DFT results

| Crystal | Space group | Case | Method | Result | experiment |
|---|---|---|---|---|---|
| Mn<sub>2</sub>CuF<sub>9</sub> | P-3m1 | - | DFT (r2SCAN) | elongation of the equilibrium shape 1.01; flatness of the equilibrium shape 1; mean surface energy of the equilibrium shape 0.363 J/m²; formation energy of a 5 nm particle -2.448 eV per atom | - |
| HgCd4Te5 | R3m | (11-23) surface | r²SCAN+rVV10 | surface energy 0.40 J/m² | - |
| AgNiPd2O6 | C2/m | neutral O vacancy | DFT (r2SCAN) | change of the net moment by a vacancy 0.00 μB | - |
| PuNiIn5 | P4/mmm | - | DFT (r2SCAN) | density 9.24 g/cm³; energy above competing phases -13 meV/atom; cohesive energy 3.20 eV/atom; states at Fermi level 0.47 per eV per atom | - |
| PdYSb | P4/nmm | - | DFT (r2SCAN) | formation energy -1.13 eV per atom | - |
| BaGe<sub>4</sub>O<sub>9</sub> (barium tetragermanate) | P321 | Be<sub>Ge</sub> | r²SCAN, against HSE06's band edges | defect's donor level, below the conduction-band bottom 3.65 eV | - |
| Sn<sub>7</sub>Cu<sub>5</sub> | I4mm | - | DFT (r2SCAN) | net magnetic moment 0.00 μB per atom | - |
| antiperovskite InSc<sub>3</sub>N | Pm-3m | - | r²SCAN+rVV10 | shear modulus 92 GPa; Young's modulus 217 GPa | - |
| ZrNbSe4 | P2/m | (001) surface | rev-vdW-DF2 | work function 5.31 eV | - |
| orthorhombic antiperovskite Ba<sub>3</sub>GeO | - | - | hybrid DFT (HSE06) | computed least direct gap 0.64 eV; computed band gap with spin-orbit coupling 0.63 eV; density 5.35 g/cm³; energy above competing phases -24 meV/atom | optical gap = 0.58 eV (at an unstated temperature, by diffuse reflectance, on a polycrystal), band gap = 0.58 eV (orthorhombic inverse perovskite, ceramic, 300 K, diffuse reflectance) |
| Ta<sub>2</sub>MgLiN<sub>4</sub> | I-4m2 | - | DFT (r2SCAN) | volume 10.0 Å³ per atom | - |
| Ta4NiGe | P4/mcc | - | DFT (r2SCAN) | density 14.67 g/cm³; energy above competing phases 45 meV/atom; cohesive energy 7.05 eV/atom; states at Fermi level 0.65 per eV per atom | - |
| PtMnO<sub>4</sub> | P2<sub>1</sub>/c | - | DFT (r2SCAN) | density 8.74 g/cm³; energy above competing phases 7 meV/atom; cohesive energy 4.69 eV/atom | - |
| In<sub>2</sub>Fe<sub>2</sub>S<sub>5</sub> | P2/c | - | hybrid DFT (HSE06) | computed least direct gap 1.86 eV | - |
| ZnRh(211) slab | Pm-3m | - | DFT (r2SCAN) | surface energy 2.12 J/m² | - |
| La<sub>2</sub>O<sub>4</sub> | C2/m | - | derived from the study of a defect (r²SCAN, against HSE06's band edges), and from the study of self-trapping (r²SCAN, with the carrier's self-interaction removed) | cost of replacing a hole by a proton -0.42 eV | - |